Calculated properties

With HSE06 hybrid DFT, we obtain for the Ca5Si2N6(001) surface in C2/m (a half layer of Ca termination above Si, from the bulk band edges) (remark: The ionisation energy lies outside the usual range, so it may be wrong) an ionisation energy of 1.90 eV.

Calculations on the PbC2O4·2H2O(100) surface in Pnma (2 O termination above 2 H, from the bulk band edges) with r2SCAN+rVV10 yield an ionisation energy of 5.98 eV.

As measured, SnS (orthorhombic (GeS-type, Pnma)) has an ionisation energy of 4.87 eV ((100) face, XPS secondary cut-off). With r2SCAN+rVV10, we obtain for the (100) face of tin(II) sulfide (SnS) in P212121 (Sn termination above Sn and S, from the bulk band edges) an ionisation energy of 5.26 eV.

With HSE06 hybrid DFT, we obtain for the (110) surface of MgHg3Se4 in I-42m (ending in MgHgSe2 over Hg2Se2, from the bulk band edges) an ionisation energy of 5.96 eV.

Calculations on the (101) surface of MgZnSn2As4 in I-4 (ending in half a plane of As over Zn, As and Sn, from the bulk band edges) with HSE06 hybrid DFT yield an ionisation energy of 5.02 eV.

Calculations on the (010) surface of C12H8Br2FeN4 in Pnnm (ending in N over H, from the bulk band edges) with r2SCAN+rVV10 yield an ionisation energy of 5.46 eV.

Calculations on the (0001) surface of Sc6IrO12 in R-3 (ending in 3 O over 3 O and 3 Sc, from the bulk band edges) with r2SCAN meta-GGA yield an ionisation energy of 6.47 eV.

With HSE06 hybrid DFT, we obtain for the AgFe(SO4)2(001) surface in C2/m (a half layer of Ag termination above O, from the bulk band edges) an ionisation energy of 6.85 eV.

With HSE06 hybrid DFT, we obtain for the (010) surface of BaAs2 in Pc (ending in half a plane of Ba over As, from the bulk band edges) an ionisation energy of 3.03 eV.

Calculations on the (010) surface of PtSnS in Pca21 (ending in S over Pt, from the bulk band edges) with r2SCAN meta-GGA yield an ionisation energy of 5.87 eV.

With r2SCAN+rVV10, we obtain for the CaIn2As2(10-11) surface in R-3m (In termination above As, from the bulk band edges) an ionisation energy of 3.66 eV.

With r2SCAN+rVV10, we obtain for the C4H8CuN4O8(110) surface in C2/c (O termination above H, from the bulk band edges) an ionisation energy of 6.78 eV.